Computed values

1. W3MoS8 (space group Pmm2), biaxial ε_∥ = -1%, (010) plane: PBE+D3(BJ) m_h* (harmonic average over directions) 0.707 mₑ, elastic strain energy 3.487 meV per atom, mean in-plane stress σ_∥ (positive = tensile) -3.093 GPa
2. In2SeS (space group P-6m2): PBE+D3(BJ) (remark: without LO-TO splitting) ω_max(Γ) 275 cm^-1
3. Pb2HfZrO6 (space group R3m), ε = +1% along [11-20], all other strain components zero: MACE-MPA-0 (machine-learned potential) elastic strain energy 1.074 meV per atom, tension-positive uniaxial stress 2.252 GPa
4. C (space group Ia-3), +2.4% biaxial strain in the (110) plane: DFT (r2SCAN) calculated density 3.407 g/cm³, mean nearest-neighbor separation 1.460 angstrom, minimum distance from C to its nearest neighbors 1.453 angstrom, longest C–neighbour distance in the first coordination sphere 1.672 angstrom, out-of-plane strain ε_⊥ for the (110) orientation -0.162 %; vs measured: unstrained C (hexagonal diamond (lonsdaleite, 2H), P63/mmc): density 3.52 g/cm³ (theoretical density from lattice constants)
5. PtHg2 (space group P4/mmm): vdW-DF2 volume 25 Å³ per atom; vs measured: volume 21.33 Å³/atom (diffraction)
6. Ti2W2AlC3 (space group P3m1), +2% uniaxial strain along [0001], other dimensions held: DFT (PBE) N(E) within ~0.4 eV of E_F 0.306 states/eV per atom, elastic strain energy 4.972 meV per atom, tension-positive uniaxial stress 6.671 GPa
7. marcasite-type ruthenium diphosphide, ε_[100] = +2%, uniaxial: DFT (LDA) conduction-band effective mass 0.60 mₑ
8. Cu6PbO5 (space group I4mm): MACE-MPA-0 (machine-learned potential) lowest ω_opt(Γ) (< 0 if imaginary) -109.4 cm^-1
9. CoCu (space group Pm-3m): SevenNet-l3i5 (machine-learned potential) (remark: without LO-TO splitting) ω_max(Γ) 279 cm^-1
10. TaVO5 (space group Cm): DFT (PBEsol) heat of formation -2.6 eV atom⁻¹
11. Na2Ca6BiSbO12 (space group R-3): rSCAN calculated energy gap 2.4 eV
12. MgScSe2I (space group I-4m2), external pressure of 3 GPa: DFT (PBEsol) lowest ω_opt(Γ) (< 0 if imaginary) 17.04 cm^-1
13. Ti2VMoSi8 (space group C222), +2.25% shear strain between [100] and [001]: DFT (PBEsol) N(E) within ~0.4 eV of E_F 0.382 states/eV per atom
14. AuCuAs (space group P4/nmm): PET-OMat-S (machine-learned potential) incompressibility 101 GPa
15. PZT 50/50 (Pb2ZrTiO6) (space group Pmm2): MACE-MPA-0 (machine-learned potential) (remark: doubtful: it relaxed to a cell whose proportions differ from the given one's by over 8%) lowest ω_opt(Γ) (< 0 if imaginary) 37.41 cm^-1
16. Hf2VRu3Si3 (space group Amm2): optB88-vdW (remark: doubtful: it includes the strain energy of another functional's geometry) heat of formation -0.7 eV atom⁻¹
17. fcc erbium, ε_[001] = -0.8%, uniaxial: DFT (PBEsol) N(E) within ~0.2 eV of E_F 8.746 states/eV per atom, spin polarisation in the vicinity of the Fermi level -87.08 %, largest single-site spin moment (m_max) 2.338 Bohr magnetons, elastic strain energy 0.101 meV per atom, tension-positive uniaxial stress -0.109 GPa; vs measured: unstrained Er (hcp, P63/mmc): ordered moment 9 μB (for Er, neutron diffraction)
18. HfZrSi2O8 (space group I-4), ε_[001] = -2%, uniaxial: DFT (PBE) (remark: doubtful) m_h* (harmonic average over directions) 1.430 mₑ
19. monoclinic niobium ditelluride, biaxial ε_∥ = -0.8%, (001) plane: optB86b-vdW N(E) within ~0.2 eV of E_F 0.409 states/eV per atom
20. Sc3GaH12 (space group R-3m): DFT (r2SCAN) conduction-band effective mass 1.11 mₑ
21. SrZnOTe (space group Cmcm): DFT (PBEsol) volume 24 Å³ per atom
22. GeSi7 (space group Amm2), +1% biaxial strain in the (100) plane, other dimensions held: PBE0 calculated energy gap 1.8 eV
23. SnBi2Sb2Te7 (space group P-3m1): PBE+D3(BJ) elastic stiffness constant C44 40.86 GPa
24. cubic BaSnO3 (space group Pm-3m), +1.5% biaxial strain in the (111) plane: PET-MAD-S 1.6 (machine-learned potential) volume 14 Å³ per atom; vs measured: unstrained BaSnO3 (Pm-3m): volume 13.87 Å³/atom (diffraction)